Simulation summary

Q: What does HSE give for Pb₂S₂SeSn₂Te [Pm, No. 6] (uniaxially strained by -1.2% along [100])?
A: The calculated VBM–CBM gap is 1.04 eV.

Experimentally, TeZn (P63mc) has a band gap of 2.3 eV (nanostructure, micro-photoluminescence of single nanowires at room temperature).
Q: What does HSE give for wurtzite TeZn (shear strain of +1.8% between the [1-100] and [11-20] directions)?
A: The calculated VBM–CBM gap is 2.22 eV.

Q: What does r²SCAN+SOC give for AsIn₅Sb₄ [R3m, No. 160] (using the Ga₅AsSb₄ cell parameters)?
A: The calculated VBM–CBM gap is 0.00 eV.

Q: What does HISS give for MgHg4STe4 [Imm2] (-2% uniaxial strain along [001])?
A: The calculated VBM–CBM gap is 0.68 eV.

Q: What does HSE give for Al₃GaO₁₂Sc₄ [P-1, No. 2]?
A: The calculated VBM–CBM gap is 6.65 eV.

In experiments on O4SiZr (amorphous), the band gap is 6.0 eV.
Task: estimate the AM05 result for reidite (O₄SiZr) [I4₁/a, No. 88].
Answer: calculated VBM–CBM gap 4.17 eV

Q: What does MS0 give for Ag₃Cu₃Pt₂ [Fmmm, No. 69]?
A: The calculated VBM–CBM gap is 0.00 eV.

Q: What does HSE give for C₂MoSc₂ [C2/c, No. 15]?
A: The calculated VBM–CBM gap is 0.00 eV.

Task: estimate the HSE result for In3AlSbAs3 [Amm2].
Answer: calculated VBM–CBM gap 0.59 eV

As measured, unstrained Ga2SeTe2 (defect zincblende with ordered vacancy planes, F-43m) has a band gap of 1.22 eV (optical transmission and reflectance).
Q: What does HSE give for Ga₂SeTe₂ [Cc, No. 9] ((010) biaxial strain, ε = -0.5%)?
A: The calculated VBM–CBM gap is 1.99 eV.

In experiments on BaSe3 (P-421m) at ambient pressure, the band gap is 1.6 eV (powder, optical absorption edge).
Q: What does HSE give for BaSe3 [P-421m] (at 1.5 GPa)?
A: The calculated VBM–CBM gap is 1.95 eV.

Task: estimate the HISS result for AlGa₅N₆ [Cmmm, No. 65] ((001) biaxial strain, ε = -1%).
Answer: calculated VBM–CBM gap 2.59 eV

Q: What does GGA-PBEsol give for AlGa₂PSb₂ [P3m1, No. 156] (remark: doubtful: the gap is so narrow that the bands may be crossed or inverted)?
A: The calculated VBM–CBM gap is 0.13 eV.

Task: estimate the GGA-PBEsol result for Al₃As₃Ga₅P₅ [P3m1, No. 156] (using the In₅Al₃P₅As₃ cell parameters).
Answer: calculated VBM–CBM gap 0.41 eV

Task: estimate the mBJ result for BeNa2SnS4 [I-4].
Answer: calculated VBM–CBM gap 3.60 eV

Task: estimate the GGA-PBEsol result for RbCa2Cl5 [Immm].
Answer: calculated VBM–CBM gap 4.76 eV

Q: What does DFT-LDA give for O₃Sr [Aea2, No. 41] (remark: doubtful: it relaxed to a cell whose proportions differ from the given one's by over 8%)?
A: The calculated VBM–CBM gap is 2.23 eV.

Q: What does HISS give for Sc2TiZn [P4/mmm]?
A: The calculated VBM–CBM gap is 0.00 eV.

Experimentally, Ga0.8In0.2As (alloy, F-43m) has a band gap of 1.13 eV (film, 300 K, direct; epitaxial single crystal on (100) GaAs, n = 1e17-1e18 cm-3, electroreflectance).
Q: What does DD-r²SCANH give for As₅Ga₄In [I-4m2, No. 119]?
A: The calculated VBM–CBM gap is 0.96 eV.

Q: What does HSE give for Cu₂Pd₂Sn [I4mm, No. 107] (using the Au₂Cu₂Sn cell parameters)?
A: The calculated VBM–CBM gap is 0.00 eV.

Task: estimate the r²SCAN+D3(BJ)-ATM result for As₄Ga₅Sb [Imm2, No. 44].
Answer: calculated VBM–CBM gap 0.60 eV

Task: estimate the B3LYP result for At₂Cl₂Cs₂Pb [I4/mmm, No. 139] (uniaxially strained by +2% along [110], zero transverse strain).
Answer: calculated VBM–CBM gap 3.45 eV

Task: estimate the HSE result for Ni₃Ti₂ [C2/m, No. 12].
Answer: calculated VBM–CBM gap 0.00 eV

Q: What does HSE give for LiNO₃ [R32, No. 155]?
A: The calculated VBM–CBM gap is 4.90 eV.

Task: estimate the r²SCAN+D3(BJ)-ATM result for AlO₆ScY₂ [C2/m, No. 12] (using the ScIn₂AlO₆ cell parameters).
Answer: calculated VBM–CBM gap 4.79 eV

Q: What does LC-ωPBE give for Cd₂STe [R3m, No. 160]?
A: The calculated VBM–CBM gap is 5.36 eV.

Task: estimate the GW (G₀W₀@r²SCAN) result for Li₂Na₂SSe [P4mm, No. 99].
Answer: calculated VBM–CBM gap 4.71 eV

Q: What does HISS give for Ag₂Ca₂F₂SeTe [P4mm, No. 99]?
A: The calculated VBM–CBM gap is 2.03 eV.

Task: estimate the MGGAC result for KNa₂O₃PS [Cm, No. 8] ((001) biaxial strain, ε = -0.5%).
Answer: calculated VBM–CBM gap 5.33 eV

Task: estimate the HISS result for BaCdIn₃ [I-4m2, No. 119] (uniaxially strained by -1% along [100]).
Answer: calculated VBM–CBM gap 0.00 eV

Task: estimate the DFT-LDA result for I₆Na₂Pt [R-3, No. 148].
Answer: calculated VBM–CBM gap 1.00 eV

Q: What does vdW-DF3-opt2 give for InN₆ScW₂ [Pm, No. 6] ((100) biaxial strain, ε = -3%)?
A: The calculated VBM–CBM gap is 1.29 eV.